Computed values

formula; space group; case; method; remark; calculated band gap [eV]; observed
Ta3Mo3Pt2; R32; -; DFT-HSE06; -; 0.00; -
ZrRuTe; F-43m; -; evGW0@r2SCAN; -; 1.23; -
NaScO2; P63/mmc; -; DFT-HSE06; -; 5.65; -
Ta3Ni; Pm-3n; -; DFT-HSE06; -; 0.00; -
AgIr7; P4/mmm; (110)-plane biaxial strain: -1.5%; DFT-PBEsol; -; 0.00; -
Na2CsNbO4; I-42m; (001) in-plane biaxial strain of -3%, no out-of-plane cell relaxation; DFT-HSE06; -; 5.56; -
MgLa2SiO6; I4/m; -; DFT-HSE06; -; 4.94; -
cotunnite-type calcium hydride; -; -; DFT-PBEsol; -; 2.80; -
γ-germanium selenide; -; -; DFT-HSE06; -; 0.22; GeSe (P63mc): optical gap 0.5 eV (nanostructure, doped, 295 K, synchrotron FTIR absorbance)
BaPbI; R-3m; uniaxial strain ε = +1% along [11-20]; HSE06+D3(BJ); -; 0.00; -
Cs2YbCl4; I4/mmm; (001)-plane biaxial strain: +1.5%; DFT-r2SCAN; -; 0.71; -
LaAgIn3; I4mm; -; DFT-HSE06; -; 0.00; -
Sc2ZnGeO6; R3; -; HISS+SOC; -; 6.42; -
Si7Sn; I-42m; -; GFN1-xTB (tight binding); -; 0.00; -
CsIrSe2; P63/mmc; -; DFT (LDA); -; 0.88; -
CdZnTe2; Pmc21; sheared by +3% between the [100] and [001] axes; PBE0; -; 2.44; -
α-molybdenum ditelluride; -; uniaxial strain ε = -1% along [1-100]; DFT-HSE06; -; 1.21; unstrained MoTe2 (P63/mmc): band gap 1.0 eV (indirect, bulk)
Hg2PbGeP4; I-4; -; WC; -; 0.00; -
AgCuF6; P312; -; DFT-HSE06; -; 2.25; -
CaCdH2O2F2; Pm; -; DFT (LDA); -; 3.12; -
BaAs3; P21/c; -; DFT-PBEsol; -; 0.87; -
RhAsSe; Pmn21; -; DFT-PBEsol; -; 0.00; -
CaAu2GeS4; I222; -; GW (G0W0 from HSE06); -; 2.48; -
Fe2Ga2S5; P-3m1; -; DFT-HSE06; not the ground state; 1.73; -